Computed values

- W4Mo (I4/m): HISS calculated band gap 0.00 eV
- BaSrCuGe, slab model of the (11-20) surface, thickness ≈ 9 Å, indices referred to the ordered cell, Li substituted for the outermost Ba: HSE06 hybrid DFT calculated band gap 0.00 eV
- ZrV3C4 (R-3m), (11-20) surface, 7.5 Å film: DFT (PBEsol) calculated band gap 0.00 eV
- In5PAs2Sb2 (I-4m2): HSE06 hybrid DFT calculated band gap 0.29 eV
- MoCo2Ni (I-4m2): HSE12s calculated band gap 0.00 eV
- SrGeOSe2 (P212121), (100) surface, 9.3 Å film: r2SCAN meta-GGA calculated band gap 2.17 eV [experiment: bulk SrGeOSe2 (P212121): band gap 3.16 eV (UV-vis diffuse reflectance)]
- tetragonal ScRhCu2 (I4/mmm): DFT-LDA calculated band gap 0.00 eV
- (001) monoclinic AuAlS2 surface (C2/c), 14.6 Å thick film: r2SCAN meta-GGA calculated band gap 1.75 eV
- (100) orthorhombic BeCdSe2 surface (Pmn2_1), 5.8 Å thick film: r2SCAN+SOC calculated band gap 2.57 eV
- Cd2SnO4 (C2/m), (110) surface, 12.5 Å film: r2SCAN meta-GGA calculated band gap 1.28 eV
- (110) tetragonal Mg4Ag5Bi surface (P4/mmm), 9.5 Å thick film: HISS calculated band gap 0.00 eV
- Sr2NiGe2 (C2/m), (010) surface, 8.6 Å film: HSE06 hybrid DFT calculated band gap 0.00 eV
- orthorhombic InGaNSb (Pmn2_1): HISS calculated band gap 0.00 eV
- TaNb3Se8 (P-3m1): HSE12s calculated band gap 0.00 eV
- (11-20) trigonal SrCu2Se2 surface (P-3m1), 8.2 Å thick film: HSE06 hybrid DFT calculated band gap 1.87 eV
- Ni4Al, slab model of the (001) surface, thickness ~7 Å, Ga replacing the outermost Al atoms: HSE06 hybrid DFT calculated band gap 0.00 eV